{"compound": "intermetallic BaMgAgGa", "space_group": "R3m, #160", "system": "point defect Mg(Ba)[0], 32-atom cell, from the pure elements", "method": "DFT (r2SCAN)", "defect formation enthalpy ΔHf [eV]": 1.48}
{"compound": "intermetallic Hf2In4Ga", "space_group": "P4/mbm, #127", "system": "point defect In(Hf)[0], 28-atom cell, from the pure elements", "method": "DFT (LDA)", "remark": "doubtful: it includes the strain energy of another functional's geometry", "defect formation enthalpy ΔHf [eV]": 1.43}
{"compound": "ErSeO3Cl", "space_group": "Pnma", "system": "(010) surface, 3.5 Å film", "method": "hybrid DFT (HSE06)", "max. atomic spin moment ms [Bohr magnetons]": 2.950}
{"compound": "intermetallic Mg3Y2Cu", "space_group": "R-3m, #166", "system": "point defect Mg(Cu)[0], 24-atom cell", "method": "LDA+SOC", "density of states within about 0.4 eV of the Fermi energy [states/eV per atom]": 1.030}
{"compound": "tin(IV) sulfide", "space_group": "Fd-3m, #227", "method": "DFT (r2SCAN)", "length of lattice vector a [Å]": 10.44}
{"compound": "Ca3Au3PSb2", "space_group": "P-62m", "method": "PET-OMat-S (machine-learned potential)", "K0 [GPa]": 61}
{"compound": "ZrNb2C3 (zirconium niobium carbide)", "space_group": "Immm, #71", "system": "(0 1 0) slab, 4.5 Å film", "method": "DFT (r2SCAN)", "vacuum work function [eV]": 3.08}
{"compound": "Sc2MgS4 thiospinel", "expt.": "volume = 21.43 Å³/atom (diffraction)", "method": "DFT (r2SCAN)", "average volume per atom [Å³ per atom]": 21.7}
{"compound": "Cr8Co", "space_group": "I4/mmm", "system": "(110) surface, 11.9 Å film", "method": "DFT-PBEsol", "remark": "doubtful", "density of states within about 0.2 eV of the Fermi energy [states/eV per atom]": 1.088, "spin polarization near the Fermi level [%]": 5.95, "max. atomic spin moment ms [Bohr magnetons]": 1.287}
{"compound": "ZrPtIn", "space_group": "F-43m", "system": "(110) surface, 4.5 Å film", "method": "hybrid DFT (HSE06)", "remark": "doubtful: it includes the strain energy of another functional's geometry", "surface energy per unit area [J/m2]": 1.48}
{"compound": "scrutinyite-type stannic oxide", "system": "(1 1 0) slab, 3.7 Å film", "expt.": "SnO2 (P42/mnm): ionisation energy = 7.9 eV", "method": "DFT-PBEsol", "IP [eV]": 7.71}
{"compound": "In3Al3P5As", "space_group": "P1, #1", "system": "point defect Pb(In) (site 2 of 3), 1 in 6", "method": "hybrid DFT (HSE06)", "substitutional energy [eV]": 1.81}
{"compound": "Hf2Nb2C3 (hafnium niobium carbide)", "space_group": "C2/m, #12", "method": "DFT-PBEsol", "Debye temperature from elastic wave velocities [K]": 522.4}
{"compound": "intermetallic Mn2Co5Ni", "space_group": "Cmmm, #65", "system": "point defect Zn(Mn), 1 in 8", "method": "DFT-PBEsol", "remark": "doubtful", "length of lattice vector a [Å]": 6.935, "lattice constant b [Å]": 6.931, "unit-cell edge length c [Å]": 3.462, "mean distance between the dopant and its 12 nearest neighbours [Å]": 2.484, "change in cell volume per atom [%]": 1.636}
{"compound": "TiTa2NbC3 (titanium tantalum niobium carbide)", "space_group": "R3m, #160", "system": "point defect Va(C)[0] (next to 3 Nb and 3 Ta), 28-atom cell, from the pure elements", "method": "DFT (r2SCAN)", "defect formation enthalpy ΔHf [eV]": 2.00}
{"compound": "caesium borohydride", "space_group": "F-43m, #216", "system": "(0 0 1) slab, 3.6 Å film", "method": "HISS", "IP [eV]": 7.68}